Computed values

Q: What does PET-OMAD-S (machine-learned potential) give for Hf4AlN3 in P63/mmc (-0.5% biaxial strain in the (0001) plane)?
A: The mean atomic volume is 13.3 A^3/atom.

Q: What does PBE0 give for Hf1 O7 Sr3 Ti1 in I4mm (ε_biax = -2.4% in the (001) plane)?
A: The calculated energy gap is 4.23 eV.

Q: What does r2SCAN meta-GGA give for Al1 Cu1 O6 Ti2 in R3 (ε_biax = -1.2% in the (0001) plane)?
A: The mean atomic volume is 9.6 A^3/atom.

Task: estimate the DFT (PBE) result for ordered In0.75Ga0.25Sb0.25As0.75 in Pm (ε_biax = -0.75% in the (001) plane).
Answer: mean atomic volume 29.4 A^3/atom

Task: estimate the CHGNet 0.3.0 (machine-learned potential) result for w-BAs (ε_biax = +2% in the (0001) plane).
Answer: mean atomic volume 14.4 A^3/atom
Experiment gives unstrained BAs (F-43m) a volume of 13.63 Å³/atom (diffraction).

Q: What does PBE+U give for Gd1 Mn1 P1 in P-62m?
A: The heat of formation is -0.82 eV per atom.

Q: What does DFT (PBE) give for KLiNb2O6 in R3 (-1% biaxial strain in the (0001) plane)?
A: The cell length a is 5.303 Å, the c is 18.94 Å, the density ρ is 3.540 g/cm^3, the average nearest-neighbor distance is 1.984 Å, the min. K–1NN distance is 2.709 Å and the longest K–X distance (X = first-shell neighbor) is 2.854 Å.

Q: What does DFT (PBEsol) give for Ag1 Ni1 Ta1 Zn1 in P4mm (at 8 gigapascals)?
A: The density of states within about 0.2 eV of the Fermi energy is 0.735 states/eV per atom.